With r2SCAN+rVV10, we obtain for monoclinic Sn3RbCl7 in C2/m a calculated bandgap energy of 2.6 eV. Calculations on CrMn4Co10Ge5 in R-3m with DFT-r2SCAN yield a worst-axis ρ_0λ of 38.9 ×10⁻¹⁶ Ω m² and a degree of spin polarization of the current of 95 %. With DFT-r2SCAN, we obtain for Sr2CuZrS5 in Cmc21 a Sr 4d contribution to N(E_F) in states per eV per Sr atom of 0.037, a Cu 3d contribution to N(E_F) in states per eV per Cu atom of 0.85, a Zr 4d contribution to N(E_F) in states per eV per Zr atom of 0.11 and a S 3p contribution to N(E_F) in states per eV per S atom of 0.41. With r2SCAN+rVV10, we obtain for La3SbAs2 in Immm a L* value of 64, a CIELAB a* (+ red, − green) of 2, a yellowness (b*) of -2 and a CIE 1976 a,b chroma of 3. Calculations on Mn2I5Br in Pm with r2SCAN+U+rVV10 yield a magnetization M of 0.0 μB/atom. Calculations on tetragonal Cu4ZrGe2 in P4_2/mnm with DFT-r2SCAN yield a reflectance at 450 nm of 48 %, a reflectance at 550 nm of 49 %, a reflectance at 633 nm of 50 % and a reflectance at 650 nm of 51 %. Calculations on trigonal LaSrLiF6 in P3 with r2SCAN shifted to the HSE06 gap yield an energy at which direct absorption first reaches 1 per micrometre of 9.74 eV, a calculated energy difference ΔE (absorption onset minus band gap) of 0.01 eV, an energy at which direct absorption first reaches 10 per micrometre of 9.85 eV, a direct absorption coefficient at 589 nm of 0.00 per μm and an ideal PCE at 0.5 μm absorber thickness (direct transitions only) of 0.0 %. With DFT-r2SCAN, we obtain for orthorhombic Zn2Au9MgCa2 in C222 a mean ε2 over 800–2500 nm (interband only, no Drude term) of 37. Calculations on orthorhombic Sn2Mg5Ge2 in Cmce with DFT-r2SCAN yield a real part of the dielectric function at 633 nm of -2.4 and an imaginary part of the dielectric function at 633 nm of 36. With DFT-r2SCAN, we obtain for cubic Os2RbO6 in Fd-3m a reflectance at 450 nm of 23 %, a reflectance at 550 nm of 22 %, a reflectance at 633 nm of 52 % and a reflectance at 650 nm of 59 %. As measured, Cr2ZnSe4 (Fd-3m) has a bulk modulus of 74.2 GPa (powder, 300 K, synchrotron XRD in diamond anvil cell). Calculations on spinel Cr2ZnSe4 with DFT-r2SCAN yield an incompressibility of 78 GPa. With DFT-HSE06, we obtain for monoclinic C2H8Cl3CuN in C2/c a calculated bandgap energy of 2.9 eV. With r2SCAN+rVV10, we obtain for Na2Ag2CdBr6 in C2/m a hole effective mass at 7° from the normal to the ab plane of 1.3 mₑ, a hole effective mass along the b axis of 1.8 mₑ and a m_h* (7° from a) of 3.3 mₑ. With DFT-r2SCAN, we obtain for tetragonal Cu2Sr3O7 in I4/mmm an electronic density of states at the Fermi level N(E_F) of 0.37 per eV per atom. Calculations on La5Cu6O4S7 in Imma with DFT-r2SCAN yield a formation energy per atom of -2.0 eV/atom. Calculations on tetragonal Ga2Rh3W in P4/mmm with DFT-r2SCAN yield a reflectance at 450 nm of 52 %, a reflectance at 550 nm of 55 %, a reflectance at 633 nm of 61 % and a reflectance at 650 nm of 62 %.